First-principles data

With DFT-r2SCAN, we obtain for the Ta-Mn compound TaMn2 in No. 227 (remark: metallic, and in good metals electrons carry most of the heat) a K/μ of 1.35, a longitudinal speed of sound of 4.83 km s⁻¹, a transverse elastic wave velocity vt of 2.95 km s⁻¹, a mean sound speed of 3.26 km s⁻¹, a Debye temperature of 405 K and a κL,min of 1.0 W m⁻¹ K⁻¹. In the lab, TaMn2 (P63/mmc) shows a Debye temperature of 370 K (polycrystal, calorimetric, low-temperature).